Formula  Symmetry  Case  Theory  Remark  Calculated electronic band gap [eV]  lab value
La6As2SbBi3  C2/m  -  HISS  -  0.00  -
SbVO4  C2  -  HSE06 hybrid DFT  -  3.51  -
AlGaIn2P2As2  Cm  -  DSH  -  1.52  -
lithium aluminum selenide  I-42d  -  GW (G0W0 from HSE06)  -  4.76  LiAlSe2 (Pna21): band gap 3.6 eV (powder, optical band gap)
TiSi3C4  R3m  at 4 GPa  PBEsol+DMFT  -  1.18  -
In2S2Te  I41md  -  DFT-LDA  -  1.45  -
Ba4CuPdO6  C2/m  -  mTASK  -  0.00  -
KCuS  P63/mmc  -  DD-r2SCANH  -  1.63  -
SnVMg  P4/nmm  at 4 GPa  HSE12s+SOC  -  0.00  -
InNbSc  I4mm  -  HSE06 hybrid DFT  -  0.00  -
Mg3Te2Se  Immm  -  PBEsol+D3(BJ)  -  0.49  -
Ga2O3  P63/mmc  -  HSE06 hybrid DFT  -  3.94  Ga2O3 (C2/m): band gap 4.8 eV (approximate)
BaAsF  Cmcm  (001) plane strained biaxially by +1%  HSEsol+SOC  -  0.00  -
yttrium oxyselenide  P-3m1  -2% axial strain in the [11-20] direction  HSE06 hybrid DFT  -  3.09  -
InGa2AlAs4  Pmm2  -  AM05  -  0.46  -
CoCaNaH6  F-43m  -  HSE06 hybrid DFT  -  4.48  -
MnAuCsTe2  Cmme  -  HSE06 hybrid DFT  not the ground state  2.20  -
GaInO3  Cmc21  -  HSE06+D3(BJ)  -  3.40  GaInO3 (β-Ga2O3 type, C2/m): band gap 3.3 eV (approximate)
Pd3MoTi2Ge3  Amm2  -  DFT (PBEsol)  -  0.00  -
AgMn2Nb3  P4/mmm  -  HISS  -  0.00  -
ZnMg4S3Se2  R3m  (0001) plane strained biaxially by -0.5%  SCAN0  -  4.29  -
SrAgZnGa  Cm  -  HSE06 hybrid DFT  -  0.00  -
wolframite-type MgMoO4  P2/c  at 6 GPa  DD-RSH-CAM  -  5.12  MgMoO4 (C2/m): optical gap 4.97 eV (the energy at which the edge's Urbach tails converge, from 100 to 500 K, by optical absorption, on a single crystal)
defect chalcopyrite cobalt thiogallate  -  -  HISS  -  3.58  -